DFT results

Sb4In2SeS7Cl2 (space group P1)
functional: PET-OMAD-S (machine-learned potential)
bulk modulus: 50 GPa

cubic CuS (space group No. 216)
functional: PET-OMAD-S (machine-learned potential)
bulk modulus: 93 GPa

ZrCoHg (space group P-62m)
functional: MACE-MPA-0 (machine-learned potential)
bulk modulus: 134 GPa

zircon ScVO₄
functional: GGA-PBEsol
bulk modulus: 161 GPa
measured: bulk modulus 178 GPa (zircon, 300 K, high-pressure powder XRD)

orthorhombic RuIrO₄ (space group No. 65)
functional: SevenNet-l3i5 (machine-learned potential)
bulk modulus: 256 GPa

Fe2PtCo5Ni (space group Cm)
functional: MACE-MPA-0 (machine-learned potential)
bulk modulus: 193 GPa

tetragonal MgNbPt₂ (space group No. 123)
functional: PET-OMat-S (machine-learned potential)
bulk modulus: 158 GPa

rhombohedral InGa₄NAs₄ (space group No. 160)
functional: GGA-PBEsol
bulk modulus: 76 GPa